{"formula": "Cd5ZnS2Te4", "sg": "P3m1", "xc": "PET-MAD-S 1.6 (machine-learned potential)", "heat of formation [eV per atom]": -0.63}
{"formula": "In3Al2As5", "sg": "C2/m", "xc": "PET-OMat-S (machine-learned potential)", "heat of formation [eV per atom]": -0.09}
{"formula": "InTaP2O8", "sg": "C2/m", "xc": "WC", "remark": "doubtful: it includes the strain energy of another functional's geometry", "heat of formation [eV per atom]": -2.23}
{"formula": "Na2La2SbCl5", "sg": "I4/mmm", "xc": "r2SCAN+rVV10", "remark": "doubtful: it includes the strain energy of another functional's geometry", "heat of formation [eV per atom]": -2.01}
{"formula": "In3Al3S2Te4", "sg": "Cm", "xc": "rev-vdW-DF2", "heat of formation [eV per atom]": -0.44}
{"formula": "AgCo2AlTe4", "sg": "I-42m", "xc": "MS-PBEl", "remark": "not the ground state; doubtful: it includes the strain energy of another functional's geometry", "heat of formation [eV per atom]": 0.01}
{"formula": "LaBr3", "sg": "P63/mmc", "observed": "LaBr3 (P63/m): formation enthalpy = -907.09 kJ/mol, or -2.3503 eV/atom (298 K)", "xc": "PBEsol+D3(BJ)", "heat of formation [eV per atom]": -2.25}
{"formula": "InGaAl3Sb5", "sg": "Cm", "xc": "GAM", "heat of formation [eV per atom]": 0.19}
{"formula": "Cd2Hg3Te5", "sg": "I-4m2", "xc": "r2SCAN", "heat of formation [eV per atom]": -0.34}
{"formula": "Bi2O2Se", "sg": "I4/mmm", "observed": "formation enthalpy = -437.7 kJ/mol (298 K, temperature dependence of measured decomposition pressure)", "xc": "PBEsol+D3(BJ)", "remark": "doubtful: it includes the strain energy of another functional's geometry", "heat of formation [eV per atom]": -1.08}
{"formula": "Co4Pt5Cd", "sg": "P4/mmm", "xc": "LDA", "heat of formation [eV per atom]": -0.08}
{"formula": "AuPF6", "sg": "C2/c", "xc": "HSE06", "remark": "doubtful: it includes the strain energy of another functional's geometry", "heat of formation [eV per atom]": -2.15}
{"formula": "Ag2ZnSiSSe3", "sg": "Cm", "case": "Cm order with 50% unlike pairs", "xc": "PET-OMAD-S (machine-learned potential)", "heat of formation [eV per atom]": -0.38}
{"formula": "SrPtSn2", "sg": "Cmcm", "xc": "PET-MAD-S 1.6 (machine-learned potential)", "heat of formation [eV per atom]": -0.81}
{"formula": "HfAuAg", "sg": "I4mm", "xc": "MACE-MPA-0 (machine-learned potential)", "heat of formation [eV per atom]": -0.32}
{"formula": "CdB2GeO6", "sg": "R-3", "xc": "RPA@r2SCAN", "heat of formation [eV per atom]": -2.17}